Ti₂Sn₂Te₃SSe₄ [P1, No. 1], [010], [001] shear strain component = +1.2% by r2SCAN+SOC → theoretical band gap 0.5 eV
NiTe [R3̄m, No. 166], -1% axial strain in the [11̄00] direction by rVV10 → min. optical phonon freq. at Γ (imag. as negative) 74.79 1/cm
Cu2CoIrS4 [Pm] by N12 → highest zone-center phonon frequency of the computed cell 446.1 1/cm
wurtzite CdSe [P6₃mc, No. 186], external pressure of 6 GPa by DFT (r2SCAN) → average volume per atom 26 A^3/atom; vs measured: CdSe (P63mc) at ambient pressure: volume = 28.05 Å³/atom (diffraction)
ZrTi₂NbN₄ [R3m, No. 160] by PET-OMAD-S (machine-learned potential) → ΔEf -1.7 eV per atom
LaNiCuGa [R3m], -3% uniaxial strain along [1-100] by r2SCAN+rVV10 → theoretical band gap 0.0 eV
SrPtAuZn [R3m] by DFT (LDA) (remark: doubtful: it includes the strain energy of another functional's geometry) → ΔEf -0.6 eV per atom
La2PdAl6 [P-3m1] by OFR2 → ΔEf -0.5 eV per atom
Ga₂Al₂N₃As [P3m1, No. 156], biaxially strained by +1% in the (0001) plane by DFT (LDA) → DOS within ~0.2 eV of EF 0.126 states/eV per atom
AuCu₂PS₄ [I4̄2m, No. 121] by r2SCAN+D4 → ΔEf -0.3 eV per atom
Ca₂IrPtN₂ [Pmmm, No. 47] by DFT-PBEsol (remark: doubtful) → intrinsic resistivity at 300 K 5 uOhm cm
Sc₂SiGeSe₆ [R3, No. 146], biaxially strained by -3% in the (0001) plane by rVV10 → strain energy 16.46 meV/atom, average in-plane stress (tensile positive) -3.629 GPa
Rh₃P₃I₅Cl [P31m, No. 157] by HISS+SOC → theoretical smallest direct gap 0.397 eV
TiNbSi₄ [F222, No. 22] by r2SCAN+SOC → DOS within ~0.2 eV of EF 0.246 states/eV per atom
TaN₂F₄ [P1̄, No. 2], +3% axial strain in the [001] direction by rVV10 → longest N bond length in the first coordination shell 1.104 Å, mean strain normal to the load axis -0.458 %
Ta₅Nb₃Pt₄ [I4mm, No. 107] by hybrid DFT (HSE06) → K0 225 GPa